compound & space group & case & method & mean atomic volume [A^3/atom] & experiment \\
\hline
monoclinic C10H4Br4N2 & Cc & P = 2 GPa & PET-MAD-S 1.6+D3(BJ) (machine-learned potential) & 13 & C10H4Br4N2 (Cc) at ambient pressure: volume = 15.21 Å³/atom (110 K, diffraction) \\